Computed values

Crystal & Symmetry & System & Functional & Volume per atom [Å³/atom] & observed \\
\hline
Bi$_2$O$_2$S (bismuth oxysulfide) & I4/mmm, no. 139 & - & PET-OMat-S (machine-learned potential) & 18.1 & - \\
baddeleyite (zirconium dioxide) & - & (001) in-plane biaxial strain of -0.75% & DFT (PBE) & 11.9 & unstrained ZrO2 (P21/c): volume = 11.70 Å³/atom (diffraction) \\
ordered PtSn$_{0.5}$Si$_{0.5}$ & Pmc2$_1$, no. 26 & - & PET-MAD-S 1.6 (machine-learned potential) & 17.8 & - \\
ordered AlAs$_{0.5}$Sb$_{0.5}$ & Cm, no. 8 & Cm-type order, 50% pairs of dissimilar atoms & DFT (PBEsol) & 26.0 & - \\
MgCo$_6$Ge$_3$Si$_3$ & P$\bar{6}$m2, no. 187 & 6 GPa & PET-OMAD-S (machine-learned potential) & 11.7 & - \\
GeSi4C5 & Cm & +3% uniaxial strain along [010] & DFT (PBE) & 11.0 & - \\
cubic STO & - & (001) in-plane biaxial strain of -0.75% & DFT (PBEsol) & 11.7 & unstrained SrTiO3 (Pm-3m): volume = 11.91 Å³/atom (diffraction) \\
rock-salt ZrN & Fm-3m & - & DFT (PBE) & 12.0 & volume = 11.99 Å³/atom (diffraction) \\
LaF$_3$ (lanthanum fluoride) & Pnma, no. 62 & under uniaxial strain of -1% in the [100] direction & PET-OMat-S (machine-learned potential) & 14.6 & unstrained LaF3 (P-3c1): volume = 13.74 Å³/atom (diffraction) \\
ordered VWSn$_{0.25}$Si$_{0.75}$ & P$\bar{4}$3m, no. 215 & - & PET-OMat-S (machine-learned potential) & 18.1 & - \\
ordered GaP$_{0.25}$As$_{0.75}$ & Pmm2, no. 25 & - & DFT (PBEsol) & 22.0 & - \\
AlBN$_2$ & Pmm2, no. 25 & - & rev-vdW-DF2 & 11.7 & - \\